Computed values

sulvanite-type copper niobium sulfide [P$\bar{4}$3m, No. 215]; PBE; ΔH$_f$: -0.62 eV/atom
P$_2$SeS$_2$ [P4$_3$2$_1$2, No. 96]; r²SCAN; ΔH$_f$: -0.12 eV/atom
Ag$_2$PtI$_6$ [P$\bar{3}$1m, No. 162]; r²SCAN+D4; ΔH$_f$: -0.21 eV/atom
HfRu$_7$B [Pmma, No. 51]; r²SCAN; ΔH$_f$: -0.01 eV/atom
LuIr$_2$B [P6$_2$22, No. 180]; PBE; ΔH$_f$: -0.67 eV/atom
SnF$_4$ (tin tetrafluoride) [I4/mmm, No. 139]; optB86b-vdW; ΔH$_f$: -2.47 eV/atom [experimental value: formation enthalpy -1188 kJ/mol (298.15 K)]
Eu$_2$SiS$_4$ (europium(II) thiosilicate) [P2$_1$, No. 4]; PBE; ΔH$_f$: -1.55 eV/atom
HoScO$_2$Cl$_2$ [P2$_1$/m, No. 11]; r²SCAN+rVV10; ΔH$_f$: -3.41 eV/atom
VFeP [Pnma, No. 62], NM calculation; r²SCAN; ΔH$_f$: -0.71 eV/atom
MnO (manganese monoxide) [Fm$\bar{3}$m, No. 225]; r²SCAN+U; ΔH$_f$: -1.96 eV/atom [experimental value: MnO (cubic, Fm-3m): formation enthalpy -385.1 kJ/mol (298 K)]
CuMnF$_4$ [I4/mcm, No. 140]; HSE06; ΔH$_f$: -2.37 eV/atom
LuPd$_2$Si$_2$ [I4/mmm, No. 139]; r²SCAN; ΔH$_f$: -0.91 eV/atom
HfGeTe [P4/nmm, No. 129]; r²SCAN; ΔH$_f$: -0.77 eV/atom
AgSbS$_2$ (silver antimony disulfide) [C2/c, No. 15]; HSE06; ΔH$_f$: -0.21 eV/atom [experimental value: AgSbS2 (phase not stated): formation enthalpy -103 kJ/mol (298 K, EMF)]
Mn$_2$GaN$_4$ [Fd$\bar{3}$m, No. 227]; r²SCAN; ΔH$_f$: -0.37 eV/atom
Rb$_2$CdPdF$_6$ [Fm$\bar{3}$m, No. 225]; r²SCAN; ΔH$_f$: -2.41 eV/atom
Li$_2$Fe$_2$(PO$_4$)(P$_2$O$_7$) [Cm, No. 8]; PBE+U; ΔH$_f$: -2.36 eV/atom
LiTlBaMgF$_6$ [F$\bar{4}$3m, No. 216]; HSE06; ΔH$_f$: -3.27 eV/atom
Mn$_2$CoAl$_3$ [P4/mmm, No. 123]; r²SCAN; ΔH$_f$: -0.38 eV/atom
Ba2PdO2Cl2 [I4/mmm]; PBE; ΔH$_f$: -2.00 eV/atom
K2SiF6 [P-3m1]; r²SCAN; ΔH$_f$: -3.42 eV/atom [experimental value: K2SiF6 (Fm-3m): formation enthalpy -2956 kJ/mol (298.15 K, National Bureau of Standards evaluated thermochemical data)]
tetragonal Cu$_3$AsS$_4$; PBE; ΔH$_f$: -0.21 eV/atom [experimental value: Cu3AsS4 (Pmn21): formation enthalpy -172.2 kJ/mol, or -0.2231 eV/atom (powder, 298 K, EMF)]
SrLaCoFeO6 [R3]; r²SCAN; ΔH$_f$: -2.42 eV/atom
Rh8B [Cmcm]; r²SCAN; ΔH$_f$: -0.07 eV/atom